Crystal & Symmetry & System & observed & Theory & Remark & Result \\
\hline
LaCsS$_2$ & R-3m & Hf on the La site, site fraction 1/7 & - & DFT (PBEsol) & - & a 4.197 Å; cell parameter along the c axis 23.78 Å; average distance from the dopant site to its 6 nearest neighbors 2.598 Å; atomic volume change ΔΩ/Ω$_0$ -4.085 % \\
ordered Hg$_{0.5}$Zn$_{0.5}$S & P3m1 & - & - & DFT (PBEsol) & - & a 3.946 Å; cell parameter along the c axis 6.583 Å \\
tetragonal InTlTe$_2$ & - & Pb on the In site, 12.5% Pb doping & - & DFT (r2SCAN) & - & a 8.649 Å; cell parameter along the c axis 7.333 Å; average distance from the dopant site to its 4 nearest neighbors 3.015 Å; atomic volume change ΔΩ/Ω$_0$ 0.507 % \\
PdBaNaH$_3$ & P6$_3$/mmc & - & a = 6.049, c = 6.061 Å (single crystal, 150 K, single-crystal X-ray diffraction) & DFT (PBE) & - & a 6.089 Å; cell parameter along the c axis 6.198 Å \\
Al5As4Sb & I-4 & - & - & DFT (PBE) & - & a 9.216 Å; cell parameter along the c axis 5.832 Å \\
Ga3Al2Sb5 & Imm2 & - & - & DFT (PBEsol) & - & a 4.354 Å; cell parameter along the b axis 21.69 Å; cell parameter along the c axis 6.116 Å; density 5.013 g/cc; ⟨d$_{NN}$⟩ 2.652 Å; closest atom–atom distance 2.646 Å \\
A15 AlV$_3$ & - & - & a = 4.85 Å (A15) & DFT (PBEsol) & - & a 4.754 Å \\
AlInPAs & R3m & - & - & DFT (r2SCAN) & - & a 4.091 Å; cell parameter along the c axis 40.22 Å \\
GeSb$_2$Se$_2$Te$_2$ & R-3m & Bi on the Se site, site fraction 1/8 & - & DFT (PBEsol) & - & a 4.099 Å; cell parameter along the c axis 38.51 Å; average distance from the dopant site to its 6 nearest neighbors 3.027 Å; atomic volume change ΔΩ/Ω$_0$ 1.429 % \\
Pd$_3$Ni$_5$Si$_2$Ge$_6$ & Pm & - & - & DFT (PBEsol) & doubtful: the k-mesh, or the interpolation on it, may be too coarse & a 5.403 Å; cell parameter along the b axis 3.471 Å \\
SiCO$_4$ & C222$_1$ & - & - & DFT (PBE) & - & a 6.342 Å; cell parameter along the b axis 6.346 Å; cell parameter along the c axis 6.313 Å \\
trigonal BaSi$_2$ & - & - & a = 4.047, c = 5.33 Å (diffraction), density 4.26 g/cm³ (high-pressure form, EuGe2 type) & DFT (PBE) & - & a 4.083 Å; cell parameter along the c axis 5.348 Å; density 4.162 g/cc; ⟨d$_{NN}$⟩ 2.741 Å; closest atom–atom distance 2.450 Å \\
TiCu$_2$Co & P4mm & - & - & DFT (PBEsol) & - & a 3.038 Å; cell parameter along the c axis 5.248 Å; density 8.020 g/cc; ⟨d$_{NN}$⟩ 2.449 Å; closest atom–atom distance 2.445 Å \\
Sn$_2$Si$_3$CGe$_4$ & Imm2 & - & - & DFT (PBE) & - & a 3.903 Å; cell parameter along the b axis 3.977 Å; cell parameter along the c axis 28.34 Å; density 4.711 g/cc; ⟨d$_{NN}$⟩ 2.366 Å; closest atom–atom distance 2.134 Å \\
BiSbS$_3$ & Cm & - & - & PBE+D3(BJ) & - & a 14.24 Å; cell parameter along the b axis 3.847 Å; cell parameter along the c axis 8.844 Å; density 5.870 g/cc; ⟨d$_{NN}$⟩ 2.568 Å; β (conventional cell) 94.13 degrees \\
AlScO$_3$ & C2/m & - & AlScO3 (perovskite, Pnma): density 4.28 g/cm³ & DFT (PBE) & - & a 12.74 Å; cell parameter along the b axis 3.137 Å; cell parameter along the c axis 5.890 Å; density 3.457 g/cc; ⟨d$_{NN}$⟩ 1.842 Å; β (conventional cell) 101.8 degrees \\
Ga$_2$Sc$_2$Mg & P4/mbm & Cd on the Ga site, 25% Cd doping & - & DFT (PBEsol) & - & a 7.409 Å; average distance from the dopant site to its 9 nearest neighbors 2.908 Å \\
AlIn$_2$N$_3$ & P3m1 & C on the N site (site 1 of 6), 16.7% C doping & - & DFT (PBE) & - & a 3.430 Å; cell parameter along the c axis 17.04 Å; average distance from the dopant site to its 4 nearest neighbors 2.123 Å; atomic volume change ΔΩ/Ω$_0$ 2.230 % \\
double perovskite OsCaBa$_2$O$_6$ & - & Sr on the Ba site, site fraction 1/8 & - & DFT (PBEsol) & not the ground state & a 8.307 Å; average distance from the dopant site to its 12 nearest neighbors 2.915 Å; atomic volume change ΔΩ/Ω$_0$ -0.529 % \\
GeBi2Te4 & R-3m & - & a = 4.324, c = 41.38 Å (hexagonal) & rVV10 & - & a 4.434 Å; cell parameter along the c axis 41.83 Å \\
CuAl & P2$_1$/m & - & CuAl (body-centered orthorhombic): density 5.13 g/cm³ & DFT (PBEsol) & - & a 6.211 Å; cell parameter along the b axis 2.708 Å; cell parameter along the c axis 6.773 Å; density 5.538 g/cc; ⟨d$_{NN}$⟩ 2.510 Å; β (conventional cell) 107.6 degrees \\
YTaO4 & P21 & - & - & DFT (PBEsol) & - & a 5.133 Å; cell parameter along the b axis 5.178 Å; cell parameter along the c axis 5.333 Å \\
SiO$_2$ & I4$_1$/amd & N on the O site, 25% N doping & - & DFT (PBE) & - & a 3.576 Å; cell parameter along the c axis 8.678 Å; average distance from the dopant site to its 3 nearest neighbors 1.834 Å; atomic volume change ΔΩ/Ω$_0$ 3.279 % \\
Li2HfWO6 & R3 & Pd substituting for Li (3-fold site), 1 in 8 & - & DFT (PBE) & - & a 5.274 Å; cell parameter along the c axis 13.94 Å; average distance from the dopant site to its 3 nearest neighbors 2.235 Å; atomic volume change ΔΩ/Ω$_0$ 2.323 % \\